Computed values

As measured, MgCl2 (R-3m) has a band gap of 9.2 eV.
Q: What does HSE06 give for MgCl2 (Fm-3m, cubic)?
A: The calculated smallest direct gap is 5.04 eV.

Q: What does HSE06 give for Cu2PtCl6 (Pnnm, orthorhombic)?
A: The calculated smallest direct gap is 1.82 eV.

Q: What does HSE06 give for K4Ra2SnAs4 (P63cm)?
A: The calculated smallest direct gap is 1.10 eV.

In the lab, RbCuZrS3 (Cmcm) shows a band gap of 1.44 eV (diffuse reflectance).
Task: estimate the HSE06 result for RbCuZrS3 (Cmcm, orthorhombic).
Answer: calculated smallest direct gap 1.50 eV

Task: estimate the HSE06 result for orthorhombic LaYO3.
Answer: calculated smallest direct gap 6.34 eV

Task: estimate the PBE result for Na3SbS4 (I-43m, cubic).
Answer: calculated smallest direct gap 1.93 eV

Q: What does HSE06 give for Si2As2Te (Imm2, orthorhombic)?
A: The calculated smallest direct gap is 0.70 eV.

Q: What does HSE06 give for Na2AgCd2O2F3 (I4mm, tetragonal)?
A: The calculated smallest direct gap is 2.55 eV.

Q: What does HSE06 give for Cu2CdI4 (I-42m, tetragonal)?
A: The calculated smallest direct gap is 2.65 eV and the calculated band gap in the presence of spin-orbit coupling is 2.39 eV.

Task: estimate the HSE06 result for BiAu3I6 (P-31m, trigonal).
Answer: calculated smallest direct gap 1.96 eV

Q: What does HSE06 give for KNaWO2F4 (P4/nmm, tetragonal)?
A: The calculated smallest direct gap is 4.07 eV.

Task: estimate the HSE06 result for Cs4CdP2 (R-3m).
Answer: calculated smallest direct gap 1.62 eV

Task: estimate the HSE06 result for Ag2WTe4 (I-42m, tetragonal).
Answer: calculated smallest direct gap 1.22 eV

Task: estimate the HSE06 result for K2S2O7 (C2).
Answer: calculated smallest direct gap 7.40 eV

Q: What does r2SCAN give for TlBa2LaCu2O7 (Pmm2, orthorhombic)?
A: The calculated smallest direct gap is 0.79 eV.

In experiments on ZnIn2Te4 (I-4), the smallest direct gap is 1.87 eV (reflectivity).
Task: estimate the r2SCAN+rVV10 result for defect chalcopyrite ZnIn2Te4.
Answer: calculated smallest direct gap 1.37 eV

Task: estimate the HSE06 result for K2Te7 (R-3c, rhombohedral).
Answer: calculated smallest direct gap 0.86 eV

Q: What does HSE06 give for K3VS4 (Cmc2_1, orthorhombic)?
A: The calculated smallest direct gap is 2.54 eV.

Task: estimate the HSE06 result for RbTl(SO4)2 (R32).
Answer: calculated smallest direct gap 3.92 eV

Task: estimate the HSE06 result for VI2 (Fd-3m).
Answer: calculated smallest direct gap 3.66 eV

Q: What does PBE give for AgAuF6 (P4_2/mcm, tetragonal)?
A: The calculated smallest direct gap is 1.07 eV.

Q: What does HSE06 give for Cs4V2O7 (C2/m, monoclinic)?
A: The calculated smallest direct gap is 5.16 eV.

Q: What does HSE06 give for Rb2KNaS4 (C2)?
A: The calculated smallest direct gap is 3.16 eV.

Task: estimate the r2SCAN+U result for Li2MnF5 (C2/c).
Answer: calculated smallest direct gap 2.36 eV

Q: What does r2SCAN give for Rb2SnH6 (Fm-3m, cubic)?
A: The calculated smallest direct gap is 2.24 eV.

Q: What does r2SCAN give for Mn5F12 (C2/m, monoclinic)?
A: The calculated smallest direct gap is 0.37 eV.

Q: What does r2SCAN give for NaCaAu3P2 (R-3m) (no spin)?
A: The calculated smallest direct gap is 0.23 eV.

Q: What does HSE06 give for Ac3SbSe3 (C2, monoclinic)?
A: The calculated smallest direct gap is 1.18 eV.

In the lab, YbO (Fm-3m) shows a band gap of 0.25 eV (film, optical absorption).
Task: estimate the HSE06 result for rock-salt YbO.
Answer: calculated smallest direct gap 1.03 eV and density ρ 10.83 g/cm3

Task: estimate the HSE06 result for MgAl2P2 (P6_3/mmc, hexagonal).
Answer: calculated smallest direct gap 2.19 eV

Task: estimate the HSE06 result for calomel (HgCl).
Answer: calculated smallest direct gap 3.99 eV

Task: estimate the r2SCANh result for Ca2LuNbO6 (R3).
Answer: calculated smallest direct gap 5.22 eV, density ρ 5.63 g/cm3 and energy relative to competing phases 15 meV atom⁻¹